First-principles data

orthorhombic Sc₃FeC₃ [Cmcm], neutral iron-site vacancy, supercell of 28 atoms by GGA-PBEsol → D(E) averaged from about 0.4 eV below to about 0.4 eV above E_F 0.551 states/eV per atom
tetragonal Nb₃Mo₂ [I4/mmm], neutral niobium-site vacancy (14-fold site), supercell of 25 atoms by HSE12 → D(E) averaged from about 0.4 eV below to about 0.4 eV above E_F 0.655 states/eV per atom
MgRuRhSi [F-43m], Sn substituting for Si, 1 in 8 by r2SCAN meta-GGA → D(E) averaged from about 0.4 eV below to about 0.4 eV above E_F 0.338 states/eV per atom
trigonal Ir₃Si₂ [P3̄m1] by r2SCAN meta-GGA → D(E) averaged from about 0.4 eV below to about 0.4 eV above E_F 0.186 states/eV per atom
tetragonal Nb₃Au₂ [I4/mmm], silicon substitutional on niobium (next to 5 Au and 9 Nb), 16.7% Si substitution by r2SCAN meta-GGA → D(E) averaged from about 0.4 eV below to about 0.4 eV above E_F 0.690 states/eV per atom
L12 PtNi3 [Pm-3m] by MS-PBEl → D(E) averaged from about 0.4 eV below to about 0.4 eV above E_F 1.121 states/eV per atom, spin polarization around the Fermi energy -62.96 %, maximum atom-resolved spin moment 0.851 μB
tetragonal Mg₂Ag₂In [P4/mbm] by r2SCAN meta-GGA (remark: doubtful) → D(E) averaged from about 0.4 eV below to about 0.4 eV above E_F 0.251 states/eV per atom
trigonal TaSn₂S₄Se₂ [P3̄m1], neutral tantalum-site vacancy, supercell of 36 atoms by r2SCAN+D3(BJ) → D(E) averaged from about 0.4 eV below to about 0.4 eV above E_F 0.285 states/eV per atom
L12 NbRu₃ [Pm3̄m], germanium substitutional on niobium, 12.5% Ge substitution by HISS → D(E) averaged from about 0.4 eV below to about 0.4 eV above E_F 0.768 states/eV per atom
monoclinic GaB₃N₂P₂ [Cm] by HSE06 hybrid DFT → D(E) averaged from about 0.4 eV below to about 0.4 eV above E_F 0.096 states/eV per atom
tetragonal CaMg₂Cu₄ [I4/mmm], neutral copper-site vacancy, supercell of 28 atoms by r2SCAN+D3(BJ)-ATM → D(E) averaged from about 0.4 eV below to about 0.4 eV above E_F 0.368 states/eV per atom
Ca5Cu2Cd [I4/mcm] by DFT-LDA → D(E) averaged from about 0.4 eV below to about 0.4 eV above E_F 0.715 states/eV per atom
trigonal CaY₂Te₃ [P3̄m1] by r2SCAN+SOC → D(E) averaged from about 0.4 eV below to about 0.4 eV above E_F 0.378 states/eV per atom
Nb3Ir [Pm-3n], Au substituting for Nb, 1 in 24 by r2SCAN+SOC → D(E) averaged from about 0.4 eV below to about 0.4 eV above E_F 0.681 states/eV per atom
orthorhombic MgPtP [Pmc2₁], carbon substitutional on phosphorus (site 1 of 2), 1 in every 8 substituted by r2SCAN-L → D(E) averaged from about 0.4 eV below to about 0.4 eV above E_F 0.222 states/eV per atom
tetragonal ordered Hf₀.₂₅Zr₀.₇₅As₀.₁₂₅P₀.₈₇₅ [P4/mmm], pair in the far arrangement by HSE06 hybrid DFT → D(E) averaged from about 0.4 eV below to about 0.4 eV above E_F 0.368 states/eV per atom
TaMoN [P4/nmm], Cd substituting for Ta, 1 in 8 by r2SCAN-L → D(E) averaged from about 0.4 eV below to about 0.4 eV above E_F 0.281 states/eV per atom
tetragonal zirconium monosulfide [P4/nmm], palladium substitutional on zirconium, 1 in every 16 substituted by r2SCAN+SOC (remark: doubtful: the cells may differ in a second way, such as a distortion that only some of them made, so their differences needn't come from the stated change) → D(E) averaged from about 0.4 eV below to about 0.4 eV above E_F 0.480 states/eV per atom
AgSbSe3 [C2/m], neutral Se-on-Ag antisite, 30-atom cell by vdW-DF2 → D(E) averaged from about 0.4 eV below to about 0.4 eV above E_F 0.442 states/eV per atom
monoclinic ordered Ta₀.₈₇₅Nb₀.₁₂₅C [P2/m] by HSE06 hybrid DFT → D(E) averaged from about 0.4 eV below to about 0.4 eV above E_F 0.265 states/eV per atom
MnPt3 [P63/mmc] by GAM → D(E) averaged from about 0.4 eV below to about 0.4 eV above E_F 0.862 states/eV per atom, spin polarization around the Fermi energy 7.60 %, maximum atom-resolved spin moment 3.963 μB; vs experiment: MnPt3 (Pm-3m): ordered moment 3.6 μB (for Mn, 77 K, neutron diffraction with magnetization)
monoclinic ordered W₀.₇₅Mo₀.₂₅ [C2/m], lead substitutional on molybdenum, 1 in every 8 substituted by vdW-DF3-opt2 → D(E) averaged from about 0.4 eV below to about 0.4 eV above E_F 0.509 states/eV per atom
tetragonal Cs₂IrCl₄Br₂ [I4/mmm], bismuth substitutional on iridium, 1 in every 4 substituted by DFT-LDA → D(E) averaged from about 0.4 eV below to about 0.4 eV above E_F 0.690 states/eV per atom, spin polarization around the Fermi energy -15.43 %, net spin magnetization integrated over the cell 2.846 μB, maximum atom-resolved spin moment 0.522 μB
AgPd2AuO4 [P2/m], neutral Pd vacancy (4-fold site), 24-atom cell by GGA-PBEsol → D(E) averaged from about 0.4 eV below to about 0.4 eV above E_F 0.463 states/eV per atom
Ga4N2PSb [Pmm2], neutral Ga-on-P antisite, 32-atom cell by HSE06 hybrid DFT → D(E) averaged from about 0.4 eV below to about 0.4 eV above E_F 0.107 states/eV per atom
La2RuNi3 [R-3m] by GGA-PBEsol → D(E) averaged from about 0.4 eV below to about 0.4 eV above E_F 0.798 states/eV per atom
tetragonal Rh₂NiGa₃ [P4/mmm], aluminum substitutional on gallium (14-fold site), 1 in every 12 substituted by vdW-DF2 → D(E) averaged from about 0.4 eV below to about 0.4 eV above E_F 0.457 states/eV per atom
hexagonal MgPtSn [P6̄2m] by GGA-PBEsol → D(E) averaged from about 0.4 eV below to about 0.4 eV above E_F 0.352 states/eV per atom
AuInSn [Cm], Pb substituting for In (site 2 of 4), 1 in 12 by DFT-LDA → D(E) averaged from about 0.4 eV below to about 0.4 eV above E_F 0.372 states/eV per atom
monoclinic Y₆GaTe₅ [C2/m], neutral yttrium-site vacancy (site 2 of 2), supercell of 36 atoms by HSE06 hybrid DFT → D(E) averaged from about 0.4 eV below to about 0.4 eV above E_F 0.321 states/eV per atom
tetragonal Ti₂Pt₂Pd [P4/mbm], neutral titanium-site vacancy, supercell of 30 atoms by GGA-PBEsol → D(E) averaged from about 0.4 eV below to about 0.4 eV above E_F 0.758 states/eV per atom
Sc3Si5 [P31m], neutral Si interstitial, 24-atom cell by HSE06 hybrid DFT (remark: doubtful: the average over energy may be far from the value at the Fermi level itself, and can even change the other way) → D(E) averaged from about 0.4 eV below to about 0.4 eV above E_F 0.338 states/eV per atom